DFT results

r2SCAN+rVV10 predicts that the lithium molybdenum telluride Li2MoTe4 (I-42m, no. 121) (pressurized to 2 GPa) (remark: doubtful: the gap is so narrow that the bands may be crossed or inverted) has a calculated band gap of 0.1 eV. mBEEF gives C2H6Br5SeTa (Cmc21) (-0.8% biaxial strain in the (100) plane) a calculated band gap of 2.2 eV. GW (G0W0@PBE) gives Cd4GeSiO8 (P2/m) (+0.8% biaxial strain in the (010) plane) a calculated band gap of 1.7 eV. r2SCAN-L gives MoTa2S5Se (Cm, no. 8) (applied [100]–[010] shear of +4.5%) a calculated band gap of 0.0 eV. HSE predicts that LiRbCs4O2Se (P4/mmm, no. 123) has a calculated band gap of 1.9 eV. BEEF-vdW predicts that the lanthanum cerium copper oxide La3CeCu2O8 (Amm2, no. 38) (pressurized to 6 GPa) has a calculated band gap of 0.0 eV. DD-PBE0 predicts that C16H11IO (P1, no. 1) has a calculated band gap of 3.9 eV. MVS gives Zn2LaGeC (Cmcm, no. 63) (+0.8% (001) biaxial strain) a calculated band gap of 0.0 eV. In experiments on unstrained HfSe3 (ZrSe3 type, P21/m), the optical gap is 1.02 eV (diffuse reflectance spectroscopy). HSE06+D3 predicts that hafnium triselenide (P21/m, no. 11) (+2% uniaxial deformation along [100]) has a calculated band gap of 1.1 eV. GGA-PBEsol gives MgAu2Al (Fm-3m) a calculated band gap of 0.0 eV. optB88-vdW gives Sn3VSe5Te3 (P3m1, no. 156) a calculated band gap of 0.0 eV. In experiments on Li3TaO4 (alloy, Fm-3m), the band gap is 4.65 eV. HSE gives trilithium tantalate (Pmn21, no. 31) a calculated band gap of 6.9 eV. r²SCAN gives VKS2O8 (C2/m, no. 12) a calculated band gap of 0.6 eV. As measured, unstrained Ga2O3 (α, corundum, R-3c) has a band gap of 5.1 eV. HSE predicts that alpha-gallium sesquioxide (R-3c, no. 167) (applied [0001]–[11-20] shear of +0.75%) has a calculated band gap of 4.6 eV. HSE predicts that the La-Zn-Sn compound La2Zn5Sn3 (P-4m2, no. 115) has a calculated band gap of 0.0 eV. HSE gives the Ru-Pt-Ni-Al compound RuPtNiAl (F-43m, no. 216) a calculated band gap of 0.0 eV.